Computed values

PBEsol predicts that Zn₄SeS₃Br₄ [P1, no. 1] has an isotropic aggregate V_S of 1.708 km s⁻¹ and a Θ_D (elastic) of 194.8 K. LDA gives ScIrGa [P6̄m2, no. 187] a DOS within ~0.2 eV of E_F of 0.589 states/eV per atom and a mean Fermi speed of 4.670 10⁵ m/s. MACE-MPA-0 (machine-learned potential) predicts that V₂IrCu [P4/mmm, no. 123] has a V/N of 13 Å^3/atom. WC predicts that NiCuTe [F4̄3m, no. 216] has a DOS within ~0.2 eV of E_F of 0.519 states/eV per atom and a mean Fermi speed of 5.921 10⁵ m/s. PBEsol gives PbBr₂ [Fm3̄m, no. 225] (remark: without LO-TO splitting) a highest phonon wavenumber at q = 0 (without LO–TO splitting) of 115 cm⁻¹. PBEsol gives Ca2Cd3Se4Te [Cm] a m_e* of 0.32 m_e. GW (G₀W₀@r2SCAN) predicts that GaAl₂N₃ [Immm, no. 71] has a calculated energy gap of 4.4 eV. In experiments on GaAl2N3 (alloy, P63mc), the band gap is 4.87 eV (film, optical transmittance and reflectance). r2SCAN+D3(BJ)-ATM gives BaCl₄ [P1̄, no. 2] a ΔH_f of -1.8 eV per atom.